DFT results

According to HSE, C2 Cu1 Na1 (space group No. 123) has a calculated electronic band gap of 2.13 eV. As measured, unstrained NbB (Cmcm) has a band gap of 0 eV (a metal, no gap). According to optB86b-vdW, CrB-type NbB (space group Cmcm) (+4.5% biaxial strain in the (010) plane, other dimensions held) has a calculated electronic band gap of 0.00 eV.